Calculated properties

- trigonal Sc2ZrN3 (space group P-3m1), (01-12) facet: r²SCAN work function 2.1 eV
- monoclinic CaMg3Zn (space group P21/m), (001) facet: r²SCAN work function 3.2 eV
- orthorhombic BaAg2SnS4 (space group I222): r²SCANh calculated minimum direct band gap 1.99 eV, calculated fundamental gap including spin–orbit effects 1.41 eV, calculated density 4.91 g/cc, energy above the convex hull of competing phases -53 meV atom⁻¹ [expt.: optical gap = 1.77 eV (at room temperature, by diffuse reflectance, on a polycrystalline sample), density = 4.99 g/cm³ (orthorhombic, single crystal, X-ray density)]
- trigonal ScTi2N3 (space group P-3m1): r²SCAN V/N 10 Å³ per atom
- antiperovskite La3InN: r²SCAN+rVV10 total magnetic moment per atom 0.0 μ_B/atom
- trigonal In2TeO6 (space group P321): r²SCAN heat of formation -1.6 eV/atom
- tetragonal Ba3Hf2O7 (space group I4/mmm): r²SCAN, harmonic min. optical phonon freq. at Γ (DFT-r2SCAN, neg. if imag.) 64 cm^-1, highest Γ-point phonon frequency without LO-TO splitting (r2SCAN) 673 cm^-1, lowest phonon frequency at cell-doubling wave vectors from r2SCAN (negative values denote imaginary modes) 33 cm^-1, wavenumber of the largest imaginary mode at the r²SCAN level (written as negative, 0 if absent) 0 cm^-1, maximum phonon frequency (r2SCAN) 798 cm^-1, r²SCAN mean phonon frequency 264 cm^-1
- monoclinic Sc2GeTe4 (space group P2/m): G0W0 with the Wannier-Mott model (from r²SCAN) (remark: with the binding by the Wannier-Mott model) calculated G0W0+BSE optical gap 1.26 eV, lowest G₀W₀-BSE excitation energy at Q = 0 1.26 eV
- tetragonal ZnInGeAs3 (space group I-42d), gap: own, wavelength: 365, period: 100, width: 30, height: 150: Meep, on r²SCAN with the gap of VASP's r²SCAN polarization extinction ratio (PER) of the wire grid at 365 nm 32.1 dB, wire-grid transmission for the passed polarisation at 365 nm 63 %
- orthorhombic Sr3Rh2Sb2 (space group Pbcm): r²SCAN, harmonic maximum phonon frequency (r2SCAN) 196 cm^-1, lowest phonon frequency at cell-doubling wave vectors from r2SCAN (negative values denote imaginary modes) 27 cm^-1, r2SCAN ratio of the top to the bottom of the first phonon gap (1 if gapless) 1, single-axis r.m.s. atomic displacement √⟨u²⟩ of Sb at T = 0 K (r2SCAN meta-GGA) 0.0374 Å, mean vibration frequency of antimony atoms with the r²SCAN meta-GGA 119 cm^-1, antimony mean force constant ⟨F⟩ calculated with r2SCAN 116 N/m
- triclinic Cu2InAlSe3S (space group P1): derived from AMSET without the carriers' screening of phonons (r²SCAN's bands fitted to HSE06's, with spin-orbit coupling), and from the phonons' Boltzmann equation (r²SCAN) figure of merit zT at 600 K and optimal hole doping, with κ_l scaled from its 300 K value 0.422
- PrInO3 perovskite, (120) facet: r²SCAN E_surf 1.4 J/m²
- tetragonal NaIrP (space group P4/nmm), (001) facet: r²SCAN E_surf 0.3 J/m²
- rhombohedral CaHf(BO3)2 (space group R-3): r²SCAN calculated density 4.97 g/cc, energy above the convex hull of competing phases -2 meV atom⁻¹, crystal binding energy relative to isolated atoms 6.98 eV/atom
- monoclinic La2ZrO5 (space group C2/c), non-spin-polarized: r²SCAN heat of formation -3.7 eV/atom
- YO(OH) (space group P21/m): r²SCAN shear modulus 60 GPa, elastic modulus (E) 154 GPa
- hexagonal Rb2PdF6 (space group P63mc): r²SCAN+rVV10 calculated density 4.52 g/cc, energy above the convex hull of competing phases -70 meV atom⁻¹, crystal binding energy relative to isolated atoms 3.65 eV/atom
- MgHgCd2Te4 (space group I-42m): r²SCAN+rVV10 shear modulus 13 GPa, elastic modulus (E) 36 GPa
- Rb2OsO5 (space group I4mm), (213) surface: r²SCAN E_surf 0.1 J/m²
- cubic LiNpRh2 (space group Fm-3m): r²SCAN heat of formation -0.5 eV/atom
- orthorhombic ZrRhCu (space group Cmcm): r²SCAN calculated density 8.86 g/cc, energy above the convex hull of competing phases 10 meV atom⁻¹, crystal binding energy relative to isolated atoms 5.59 eV/atom, total DOS at the Fermi energy 0.64 per eV per atom
- trigonal Sc4AsTe3 (space group P-3m1), spin-orbit: if heavy: the Boltzmann equation for a metal (r²SCAN, scaled by Ziman's formula, with PBEsol's spin-orbit correction) phonon contribution to the resistivity at 77 K from Ziman's formula with the r2SCAN functional and any spin-orbit coupling (SOC) correction 6.44 micro-ohm cm
- ZrGeO4 (space group I41/a): r²SCAN, at 300 K with vibrations V(300 K) from r2SCAN with phonon contributions 10.57 Å³ per atom [expt.: volume = 10.41 Å³/atom (diffraction)]
- Sc2Rh3Ge5 (space group C2/c): PBEsol heat of formation -0.7 eV/atom
- hexagonal CdSe (space group P63mc): an optimally tuned hybrid (PBE-based, with a spin-orbit correction) calculated optimally tuned hybrid-functional separation between the lowest direct gap and the fundamental gap 0.00 eV
- tetragonal BaAg2O2 (space group I41/amd): full matrix elements in PBEsol, on HSE06's bands mobility of electrons from a full-matrix-element calculation 14 cm²/Vs, μ_p (full-matrix-element calculation) 7 cm²/Vs
- Mg3ZnS4 (space group P-43m): r²SCAN's bands fitted to HSE06's (with spin-orbit coupling) electronic band gap used (HSE06 hybrid functional, spin-orbit effects included) 4.09 eV
- triclinic AgNi2SeO6 (space group P1): r²SCAN+U (remark: the magnetic order is undecided) maximum atomic magnetic moment μ_max 1.69 Bohr magnetons, spontaneous magnetization 0.11 T, energy by which FM order is favored over the best competing order -34 meV per magnetic atom
- Fe2Rh5Si (space group P4/mmm): r²SCAN, with independent particles imaginary refractive index k of the film at 365 nm 3.40, index of refraction of the film at 365 nm 2.27
- tetragonal Cu2ZnGeSe4 (space group I-4): r²SCAN V/N 22 Å³ per atom [expt.: Cu2ZnGeSe4 (I-42m): volume = 21.73 Å³/atom (diffraction)]
- orthorhombic AgPtSbS3 (space group P212121): r²SCAN electronic part of the relative permittivity at the r²SCAN level 12.67
- YSc3O6 (space group P21/m): r²SCANh electronic dielectric constant 4.28, frequency of the lowest Γ-point optical mode 95 cm^-1, highest phonon frequency at Γ with the non-analytical term correction 730 cm^-1